Computed values

Cu5InF8 [R-3m]
functional: SevenNet-l3i5 (machine-learned potential)
E_f: -1.3 eV/atom

CO2 [P4_2/mnm], starting from the P41212 structure
functional: RS-DDH
calculated band gap: 11.6 eV

Ru3V5 [P4/mmm], (001)-plane biaxial strain: +2.25%, cell clamped out of plane
functional: DFT-r2SCAN
mean density of states in a window of roughly ±0.2 eV centred on EF: 1.112 states/eV per atom
energy difference ΔE with respect to the unstrained lattice: 23.60 meV/atom
mean in-plane stress (negative in compression): 12.11 GPa

NiGe [F-43m]
functional: DFT-r2SCAN
E_f: 0.3 eV/atom

Hf3SrBa2O9 [P4/mmm], at 1.5 gigapascals
functional: GLLB-SC
calculated band gap: 6.7 eV

Pt3PdS8 [R-3m]
functional: BEEF-vdW
hole effective mass (harmonic mean over directions): 1.639 m_0

IrI3 [R-3]
functional: MACE-MPA-0 (machine-learned potential)
remark: doubtful: it includes the strain energy of another functional's geometry
E_f: -0.3 eV/atom

Hf5Ga3 [P63/mcm], +1.6% biaxial strain in the (0001) plane
functional: SevenNet-0 (machine-learned potential)
atomic volume: 20 Å^3/atom
expt.: unstrained Hf5Ga3 (P63/mcm): volume 19.48 Å³/atom (diffraction)

MgSn2Pb3S6 [C2/m]
functional: DFT-r2SCAN
atomic volume: 25 Å^3/atom

orthorhombic SnWO4, strained +2.4% in shear between [010] and [001]
functional: PBE0
remark: doubtful: the differences between the cells may be largely numerical noise or rounding
calculated direct gap Eg,dir: 2.921 eV
expt.: unstrained SnWO4 (β, cubic, P213): band gap 2.6 eV

Pb2RuCaO6 [R-3], +4.5% uniaxial deformation along [1-100], cell otherwise fixed
functional: DFT-r2SCAN
remark: doubtful
energy difference ΔE with respect to the unstrained lattice: 12.77 meV/atom

NbCr3C4 [Pm-3m], -3% biaxial strain in the (001) plane, other dimensions held
functional: DFT-PBEsol
mean distance to the closest neighbouring atom: 2.029 Å
shortest Cr nearest-neighbour distance: 2.029 Å
longest Cr–X distance (X = first-shell neighbor): 2.091 Å